Crystal & Symmetry & Case & Theory & Remark & Conduction band minimum below the vacuum level [eV] & experiment \\
\hline
BiSeI(010) & Pnma & slab thickness = 8.4 Å & HSE06 & - & 3.97 & BiSeI (Pnma): electron affinity = 4.1 eV (film, UPS ionisation energy minus the measured optical gap) \\
Ga5P4Sb(100) & Imm2 & slab thickness = 6.0 Å & PBE & - & 4.79 & - \\
Ga3AlN4(11-20) & P3m1 & slab thickness = 8.0 Å & HSE06@PBE & - & 3.59 & - \\
InS & P63/mmc & sheet, 2 layers & HSEsol & - & 4.46 & - \\
NaCl-type BaO(110) & - & slab thickness = 7.8 Å & HSE06@PBE & - & 0.96 & BaO (Fm-3m): electron affinity = 0.6 eV (approximate, oxide cathode, photoemission and absorption thresholds) \\
CdI2-type MgI2 & P-3m1 & sheet, 1 layer & PBE+D3(BJ) & - & 2.69 & - \\
NaBH4(001) & P42/nmc & slab thickness = 14.5 Å & HSE06 & - & 0.79 & - \\
CdZnS2 & - & (11-20)-oriented film, around 8 Å in thickness, indices relative to the ordered structure's axes, outermost S exchanged for Te & PBEsol & - & 3.67 & - \\
GaAlP2(11-20) & R3m & slab thickness = 3.9 Å & PBE & - & 3.61 & - \\
PtS2 & P-3m1 & sheet, 2 layers & LDA & - & 5.00 & - \\
Ga2AsSb(11-20) & P3m1 & slab thickness = 10.6 Å & r2SCAN & - & 3.91 & - \\
Ga2SeS & P63mc & 2D sheet, thickness of 4 layers & r2SCAN+D3(BJ) & doubtful & 3.59 & - \\
orthorhombic ZnAs(001) & - & slab thickness = 3.8 Å & HSE06@PBE & - & 3.47 & - \\
Hg3SSeTe(11-20) & P3m1 & slab thickness = 4.5 Å & PBEsol & - & 4.00 & - \\
CdHgS2(100) & Pmn21 & slab thickness = 8.5 Å & HSE06@PBE & - & 4.34 & - \\
layered hexagonal ScN(11-20) & - & slab thickness = 5.5 Å & HSE03 & - & 1.90 & - \\
cuprite (Cu2O) & - & (111)-oriented surface, slab thickness = 4.9 Å & PBEsol & - & 4.44 & Cu2O (cuprite, Pn-3m): electron affinity = 3.3 eV (approximate) \\
rock-salt CaS(001) & - & slab thickness = 8.5 Å & PW91 & - & 2.32 & - \\
InSb3S3Te3 & - & 2D sheet & HSE06@PBE & doubtful & 4.66 & - \\
ZrTe5 & Cmcm & sheet, 2 layers & PBE+D3(BJ) & doubtful: the k-points may have missed a band edge, or a crossing of bands & 4.36 & - \\
CdSe & - & (10-10) film, about 8 Å thick, with S for the outermost Se & PBE & - & 4.48 & - \\
monoclinic HfO2(010) & P21/c & slab thickness = 7.7 Å & RPBE & - & 1.16 & HfO2 (phase not stated): electron affinity = 2.7 eV \\
Sc2O3 & C2/m & (100) surface, 5.6 Å film & PBEsol & - & 2.58 & - \\
HgSbS3 & P-1 & 2D sheet, layer count 1 & PBE+D3(BJ) & - & 4.91 & - \\